Q: What does DFT (PBEsol) give for YCo₄Al₈ (space group I4/mmm)?
A: The enthalpy of formation is -0.53 eV atom⁻¹.

Q: What does DFT-LDA give for Co3Cu2 (space group Immm) (+1.6% uniaxial strain along [100])?
A: The density of states N(E) averaged over approximately EF ± 0.2 eV is 1.060 states/eV per atom, the near-EF spin polarization is -65.77 %, the maximum spin magnetic moment on a single atom is 1.454 μB, the strain energy Es is 1.813 meV/atom and the σ (uniaxial, tension positive) is 3.729 GPa.

Task: estimate the HSE06@PBE result for a two-dimensional crystal of S₃Br.
Answer: computed VBM–CBM gap 0.81 eV

Task: estimate the DFT-LDA result for NiPt (space group R-3m).
Answer: density of states N(E) averaged over approximately EF ± 0.2 eV 1.659 states/eV per atom, near-EF spin polarization -61.62 % and maximum spin magnetic moment on a single atom 0.764 μB
When Ni0.5Pt0.5 (alloy, Fm-3m) is measured, the ordered moment is 0.28 μB (for Ni, magnetic diffuse neutron scattering).

Task: estimate the DFT (PBEsol) result for Sc₂GaN₃ (space group P3m1).
Answer: mh* (harmonic average over directions) 3.477 mₑ

Task: estimate the MS2 result for ordered In₀.₂Ga₀.₈Sb (space group Cm) (remark: doubtful: it includes the strain energy of another functional's geometry).
Answer: enthalpy of formation -0.11 eV atom⁻¹

Task: estimate the BLYP result for ordered HfTa₀.₅Nb₀.₅C₂ (space group C2/m) (-1% biaxial strain in the (001) plane).
Answer: density of states N(E) averaged over approximately EF ± 0.2 eV 0.297 states/eV per atom

Task: estimate the PET-OMat-S (machine-learned potential) result for FePtAs (space group P-62m) (-3.6% biaxial strain in the (0001) plane, other dimensions held).
Answer: strain energy Es 39.80 meV/atom and mean biaxial stress (tension positive) -11.67 GPa

Task: estimate the GFN1-xTB (tight binding) result for Ga5AlAs6 (space group Cm).
Answer: cell volume per atom 23.7 Å^3/atom

Q: What does r2SCAN meta-GGA give for AuCrSiO4 (space group Pnma)?
A: The maximum spin magnetic moment on a single atom is 2.890 μB.

Q: What does DFT (PBE) give for SrPbTi₂O₆ (space group I4mm)?
A: The lattice constant a is 5.533 Å, the cell length c is 8.402 Å, the density ρ is 6.282 g/cm³ and the average nearest-neighbor distance ⟨dNN⟩ is 2.028 Å.

Q: What does DFT (PBE) give for HfNbN₂ (space group R-3m)?
A: The cell volume per atom is 11.2 Å^3/atom.

Q: What does HSE06 hybrid DFT give for yttrium orthotantalate (YTaO₄) (space group P-4m2)?
A: The computed VBM–CBM gap is 3.93 eV.
In experiments on YTaO4 (phase not stated), the optical gap is 5.1 eV (absorbance spectrum).

Q: What does MACE-MPA-0 (machine-learned potential) give for ordered Ba₀.₅Sr₀.₅TiO₃ (space group P4/mmm) (+2% uniaxial strain along [110])?
A: The cell volume per atom is 12.8 Å^3/atom.

Q: What does DFT (PBEsol) give for Sr₂SnTiO₆ (space group P4/mmm)?
A: The cell volume per atom is 12.6 Å^3/atom.

Task: estimate the vdW-DF-cx result for ordered Sc₀.₅Al₀.₅N (space group R-3m) (+2% biaxial strain in the (11-20) plane) (remark: doubtful).
Answer: average electron effective mass 0.38 mₑ

Q: What does DFT (PBEsol) give for LaAlH6 (space group R-3m) (-0.5% biaxial strain in the (0001) plane)?
A: The lattice strain Δd/d0 of the (0001) planes is 0.067 %.

Task: estimate the DFT-LDA result for Na₂CdSe₂O₆ (space group R-3m).
Answer: enthalpy of formation -1.44 eV atom⁻¹

Q: What does DFT (PBE) give for Tl2As2SnS6 (space group P-3) (+1.2% biaxial strain in the (0001) plane)?
A: The cell volume per atom is 27.4 Å^3/atom.
Measurements on unstrained Tl2As2SnS6 (P-3) find a volume of 25.17 Å³/atom (diffraction).

Q: What does PET-MAD-S 1.6 (machine-learned potential) give for Ca₃In (space group Fm-3m)?
A: The cell volume per atom is 32.2 Å^3/atom.

Q: What does PBEsol+D3 give for CaCdZnS₃ (space group P3m1)?
A: The mh* (harmonic average over directions) is 0.643 mₑ.

Q: What does vdW-DF give for HfSSe (space group P3m1)?
A: The cell volume per atom is 25.8 Å^3/atom.

Q: What does rev-vdW-DF2 give for CrVTe₄ (space group P2/m) (+3.6% shear strain between [010] and [001])?
A: The average nearest-neighbor distance ⟨dNN⟩ is 2.682 Å, the shortest center-to-vertex distance in the V coordination polyhedron is 2.695 Å and the longest V bond length in the first coordination shell is 2.719 Å.

Task: estimate the DFT-LDA result for a two-dimensional crystal of GeBi₂Se₄ (remark: doubtful).
Answer: work function Φ 5.04 eV

Q: What does DFT (PBE) give for CdMnTe2 (space group R-3m)?
A: The computed VBM–CBM gap is 0.00 eV.
Measurements on CdMnTe2 (alloy, F-43m) find a band gap of 2.2 eV (293 K, optical absorption edge).

Q: What does MACE-MPA-0 (machine-learned potential) give for ScRh₅ (space group P6/mmm)?
A: The Hill-averaged shear modulus GH is 62.61 GPa, the isotropic Young's modulus in the Voigt–Reuss–Hill (VRH) scheme is 167.3 GPa, the elastic constant C11 is 242.9 GPa, the elastic constant C12 is 128.6 GPa, the elastic constant C13 is 115.7 GPa and the elastic constant C33 is 337.0 GPa.

Q: What does DFT (PBE) give for Cd₆TeS₃Se₂ (space group Cm) (+0.5% biaxial strain in the (001) plane)?
A: The cell volume per atom is 28.9 Å^3/atom.

Task: estimate the r2SCAN meta-GGA result for Li₂AgBi (space group F-43m) (+1% uniaxial strain along [001]).
Answer: density ρ 7.041 g/cm³, average nearest-neighbor distance ⟨dNN⟩ 2.937 Å, shortest center-to-vertex distance in the Ag coordination polyhedron 2.937 Å, longest Ag bond length in the first coordination shell 2.937 Å and average lateral strain -0.460 %

Task: estimate the PET-OMAD-S (machine-learned potential) result for Sc₄InAlN₆ (space group Cm).
Answer: Hill-averaged shear modulus GH 131.5 GPa, isotropic Young's modulus in the Voigt–Reuss–Hill (VRH) scheme 324.6 GPa, ν_VRH 0.235, vL (polycrystal) 8.592 km/s, transverse acoustic velocity vT in polycrystalline form 5.059 km/s and Debye temperature from elastic constants 752.2 K

Q: What does WC give for Nb₄MnC₂S₄ (space group P2/m) (+3% uniaxial strain along [100])?
A: The density of states N(E) averaged over approximately EF ± 0.4 eV is 0.460 states/eV per atom, the near-EF spin polarization is -11.24 % and the maximum spin magnetic moment on a single atom is 1.952 μB.

Q: What does DFT (PBEsol) give for IrBC (space group P6₃mc) (remark: doubtful: it includes the strain energy of another functional's geometry)?
A: The enthalpy of formation is 0.43 eV atom⁻¹.

Q: What does r2SCAN meta-GGA give for a two-dimensional crystal of TaWMoS₆ (+1.2% biaxial strain in its plane)?
A: The work function Φ is 5.94 eV.